Calculations on SnBi2Sb2Te7 (P-3m1) with PBE+D3(BJ) yield a lattice parameter a of 4.352 Å, a lattice constant c of 23.60 Å, a ρ of 7.179 g/cm³, a mean NN distance of 3.074 Å, a shortest bond length from Te to its first coordination sphere of 3.022 Å and a longest Te–neighbour distance in the first coordination sphere of 3.247 Å. Calculations on In2AlGaO6 (R3) (-1.2% biaxial strain in the (0001) plane) with HSE06@PBE yield a theoretical minimum vertical band gap of 3.721 eV. Calculations on Ti7CN6 (R-3m) (-2.4% uniaxial strain along [1-100]) with r2SCAN meta-GGA yield a density of electronic states g(E) within roughly 0.4 eV on either side of the Fermi level of 0.374 states/eV per atom, an E(ε) − E(0) of 8.628 meV per atom and a uniaxial stress (tension positive) of -12.03 GPa. With GGA-PBEsol, we obtain for Ga7P4Sb3 (Cm) (Cm order with 48% unlike pairs) (remark: doubtful: it includes the strain energy of another functional's geometry) a formation energy of -0.23 eV atom⁻¹. Calculations on ZrSnO4 (Cmmm) with PET-OMat-S (machine-learned potential) yield a V/N of 12.9 Å³/atom. Calculations on WCr2B3 (Cmcm) with GGA-PBEsol yield a formation energy of -0.51 eV atom⁻¹. Calculations on Mg2SSe (R3m) with CHGNet 0.3.0+D3(BJ) (machine-learned potential) yield a V/N of 24.0 Å³/atom. Calculations on InGaS2 (P-6m2) (+3% biaxial strain in the (0001) plane) with PBE+D3(BJ) yield an ε⊥ (normal to the (0001) plane) of -1.841 %. With PET-MAD-S 1.6 (machine-learned potential), we obtain for Si3P4 (I-43d) a formation energy of 0.02 eV atom⁻¹. Calculations on ScInN2 (R-3m) (+1% biaxial strain in the (0001) plane, other dimensions held) with GGA-PBE yield an E(ε) − E(0) of 3.175 meV per atom and an avg. in-plane stress (+ = tension) of 4.338 GPa. Calculations on c-HfO2 with r2SCAN meta-GGA yield a relative energy vs. the Pbca polymorph of 71.20 meV per atom. Calculations on Cs2Pt3S2Se2 (Fmm2) (+2% biaxial strain in the (001) plane, other dimensions held) with HSE06@PBE yield a theoretical band gap of 2.48 eV. Calculations on Ga2InN3 (R3) (+1.6% uniaxial strain along [0001]) with mBJ yield a hole conductivity effective mass (directional harmonic mean) of 0.514 m_0. Calculations on HfZrO4 (Pmmn) (+4.5% shear strain between [100] and [001]) with HSE06@PBE yield a theoretical minimum vertical band gap of 6.298 eV. With GGA-PBE, we obtain for Lu (P6_3/mmc) (-0.75% uniaxial strain along [0001]) a V/N of 28.9 Å³/atom. In experiments on unstrained Lu (P63/mmc), the volume is 29.50 Å³/atom (diffraction). Calculations on HfZr2VN4 (Pmm2) (no spin) with r2SCAN meta-GGA yield a density of electronic states g(E) within roughly 0.4 eV on either side of the Fermi level of 0.478 states/eV per atom. With PET-OMat-S (machine-learned potential), we obtain for Cd2Zn2S3Se (P3m1) (remark: without LO-TO splitting) a highest phonon wavenumber at q = 0 (without LO–TO splitting) of 313 cm^-1. With DFT-LDA, we obtain for AsSe (Fm-3m) (on the lattice of AsTe) a theoretical band gap of 0.00 eV. Measurements on unstrained AsSe (amorphous) find an optical gap of 1.55 eV (298 K, glass; edge at 15% transmission, 0.178 cm thick (absorption about 8 cm-1), optical transmission). With rVV10, we obtain for AlSb (P4/mmm) (on the lattice of GaSb) (remark: doubtful) an average Fermi velocity of 9.586 10⁵ m/s. Calculations on Li5PS4Cl2 (Amm2) (-1.5% uniaxial strain along [010]) with TPSS yield a hole conductivity effective mass (directional harmonic mean) of 1.318 m_0. Calculations on Ag3AuCu2Sn2 (Amm2) (-2.25% biaxial strain in the (001) plane, other dimensions held) with PET-OMat-S (machine-learned potential) yield an E(ε) − E(0) of 10.59 meV per atom and an avg. in-plane stress (+ = tension) of -4.444 GPa. With PET-OMAD-S (machine-learned potential), we obtain for HgZn3Te4 (P3m1) a lowest Γ-point phonon frequency excluding acoustic modes (imaginary reported as negative) of 21.32 cm^-1. Calculations on PbSiSb2 (R3m) with rev-vdW-DF2 yield a density of electronic states g(E) within roughly 0.2 eV on either side of the Fermi level of 0.299 states/eV per atom and an average Fermi velocity of 5.112 10⁵ m/s. Calculations on Sc2YN3 (C2/m) with PET-MAD-S 1.6 (machine-learned potential) yield a lowest Γ-point phonon frequency excluding acoustic modes (imaginary reported as negative) of 146.0 cm^-1.